Computed values

* TaO(AsO4) (P4/n): DFT (PBE) bulk modulus B_0 63 GPa
* Tl(PF6)Ar2 (Fm-3m): DFT (r2SCAN) calculated band-gap energy 7.2 eV
* KOH·4H2O (P1): r²SCAN+rVV10 mean atomic volume 8 Å^3/atom [measured: KH9O5 (P21/c): volume = 9.34 Å³/atom (diffraction)]
* La2CoSnO6 (P21/c): r²SCAN+U highest magnetic moment on any atom 2.62 Bohr magnetons, μ_0M 0.00 T, E(lowest non-FM order) − E(FM) -5 meV per magnetic atom
* RbBaHgBi (F-43m): DFT (r2SCAN) mean atomic volume 39 Å^3/atom
* Ba2AgReO6 (R-3): DFT (r2SCAN) net magnetic moment μ 0.0 μB/atom
* CsYZnTe3 (Cmcm): DFT (r2SCAN) bulk modulus B_0 20 GPa
* strontium aluminum tantalate (I4/m): DFT (PBE) E_form -3.1 eV per atom
* Be4MnN4Cl (I-4): r²SCAN+rVV10 mean atomic volume 9 Å^3/atom
* copper niobium selenide (P-42m): vdW-DF-cx E_form -0.4 eV per atom
* LiMnTe2 (P3m1): DFT (r2SCAN) (remark: the magnetic order is undecided) net magnetic moment μ 1.0 μB/atom
* Cs2BaTe2 (P-3m1): DFT (r2SCAN) theoretical density 4.30 g/cm^3, energy above the convex hull of competing phases 106 meV/atom, cohesive energy of the solid 3.08 eV per atom
* TlPtF3 (Pm-3m): hybrid DFT (HSE06) calculated band-gap energy 2.2 eV
* lead diiodide (C2/m): DFT (PBE) net magnetic moment μ 0.0 μB/atom
* alpha-chromium(IV) fluoride (P42/mnm): r²SCAN+rVV10 relative mass loss Δm/m_0 for the first F2 release step 14.8 %
* zirconium(I) chloride (R-3m): DFT (PBE) E_form -1.3 eV per atom [measured: formation enthalpy = -63 kcal/mol (single crystal, 298.15 K)]
* Ti5VGa2 (P-4m2): DFT (PBEsol) theoretical density 5.86 g/cm^3, DOS(E_F) 1.52 per eV per atom
* NaY2CuSe4 (R3m): DFT (r2SCAN) E_form -1.7 eV per atom
* Sc4N2S3 (C2/m), compare: mixture: RPBE against the same mixture RPBE formation energy with respect to the mixture of competing phases 31 meV/atom
* Tm2S3 (R-3c): DFT (PBE) shear modulus 30 GPa, modulus of elasticity 78 GPa
* aluminum trichloride (C2/m): G₀W₀@r²SCAN calculated smallest vertical QP gap minus fundamental QP gap (G₀W₀ without e–h interaction) 0.09 eV
* Rb2TaNbO6 (R3m): r²SCANh mean atomic volume 13 Å^3/atom
* MnCoIrGe (F-43m), transition: Curie: PBE linear response, Monte Carlo T_C (linear response) 943 K
* Pt6Ge (P4/mmm), spin polarization neglected: DFT (r2SCAN) theoretical density 18.55 g/cm^3, cohesive energy of the solid 5.58 eV per atom, DOS(E_F) 0.75 per eV per atom
* CsNaSi2 (C2/c): DFT (r2SCAN) E_form -0.1 eV per atom
* CaRhIrAs2 (I-4m2): DFT (r2SCAN) net magnetic moment μ 0.0 μB/atom
* CsLu5Se8 (Immm): r²SCAN+rVV10 E_form -2.1 eV per atom
* SrNbN2 (P4/nmm): DFT (r2SCAN) mean atomic volume 16 Å^3/atom
* antiperovskite Mn3ZnC: DFT (PBE) theoretical density 6.97 g/cm^3, energy above the convex hull of competing phases 49 meV/atom, cohesive energy of the solid 4.15 eV per atom, DOS(E_F) 0.43 per eV per atom
* rock-salt caesium chloride (Fm-3m): DFT (r2SCAN) E_form -2.2 eV per atom [measured: CsCl (CsCl type, Pm-3m): formation enthalpy = -443 kJ/mol]
* K2AgNiF6 (P4/mbm): r²SCAN+U E_form -2.4 eV per atom
* BaMnS2 (Pnma): DFT (r2SCAN) theoretical density 4.19 g/cm^3, cohesive energy of the solid 4.61 eV per atom [measured: density = 4.19 g/cm³ (SrZnO2 type, X-ray diffraction)]